AsSbSe2Te, sheet, two layers, turned 180°, Se over Te / HSE06@PBE (remark: doubtful) / E_vac − E_VBM 5.31 eV
Cd2AsI, 2D form, double layer, 180° relative rotation, I facing a hollow of the other layer / revPBE+D3(BJ)+SOC (remark: doubtful) / E_vac − E_CBM 3.89 eV
cubic NiV2 (No. 225) / PBEsol / density of electronic states g(E) within roughly 0.4 eV on either side of the Fermi level 1.717 states/eV per atom
SnSb2Se2Te2, 2D form / LDA (remark: doubtful) / E_vac − E_CBM 4.87 eV
CdMg3Se2S2 (Cm), 1 + 1 superlattice / r2SCAN / harmonic average of the effective mass of holes over crystal directions 0.630 m₀
half-Heusler TiPtGe (F-43m) / PBE / lattice parameter a 5.987 angstrom / calculated density 9.766 g/cm³ / average nearest-neighbour interatomic distance 2.593 angstrom / mean bond length at the Ge site for 4-fold coordination 2.593 angstrom [experiment: a = 5.935 Å (powder, diffraction)]
Si, sheet, two layers, parallel, Si over Si / PBEsol / density of electronic states g(E) within roughly 0.2 eV on either side of the Fermi level 0.310 states/eV per atom
hexagonal lanthanum tribromide / HSE06@PBE / theoretical energy band gap 5.39 eV [experiment: band gap 5.9 eV]
rhombohedral Sc2AlGaO6 (No. 146) / PBEsol (remark: doubtful: it includes the strain energy of another functional's geometry) / ΔEf -3.11 eV atom⁻¹
MgSO4 (Cmcm) / PBE / ΔEf -1.96 eV atom⁻¹ [experiment: formation enthalpy -1284.9 kJ/mol, or -2.2195 eV/atom (298 K)]
tungsten(IV) sulfide, 2D form / PBEsol0 / E_vac − E_VBM 6.43 eV
CuAu-ordered InGaSb2, 1/1 superlattice / PBE (remark: doubtful) / G_VRH 20.54 GPa / VRH-averaged elastic modulus E 52.64 GPa / isotropic Poisson ratio (VRH) 0.282 / empirically estimated Vickers hardness 3.101 GPa / polycrystalline longitudinal sound velocity 3.553 km s⁻¹ / transverse sound velocity vt of the polycrystalline aggregate 1.959 km s⁻¹